Computed values

C54 TiSi2 in Fddd (-0.75% uniaxial strain along [010]) was studied in PBE, where its average volume per atom equals 14.1 A^3/atom. As measured, unstrained TiSi2 (Fddd) has a volume of 14.14 Å³/atom (diffraction).
2H-MoSSe in P63mc (-1% biaxial strain in the (0001) plane) was studied in PET-MAD-S 1.6+D3(BJ) (machine-learned potential), where its average volume per atom equals 18.8 A^3/atom.
NbSi4Ta in P4/mmm, #123 was studied in PBEsol, where its average volume per atom equals 14.4 A^3/atom.
Within r²SCAN, KH in Fm-3m is found to have an average volume per atom of 22.2 A^3/atom. Experimentally, it has a volume of 23.15 Å³/atom (diffraction).